According to rev-vdW-DF2, gold(I) iodide (C2/m) has a volume of 35.8 Å³ per atom. Experiment gives AuI (P42/ncm) a volume of 32.48 Å³/atom (diffraction). At the HSE06 hybrid DFT level, ScZrGa (P4/nmm) shows a volume of 20.7 Å³ per atom. According to PET-OMat-S (machine-learned potential), cuprite cuprous oxide (-3% uniaxial strain along [110]) has a volume of 13.1 Å³ per atom. Experimentally, unstrained Cu2O (Pn-3m) has a volume of 12.96 Å³/atom (diffraction). At the HSE06 hybrid DFT level, Ti3CoIr2Al6 (Cmmm) shows a volume of 14.4 Å³ per atom.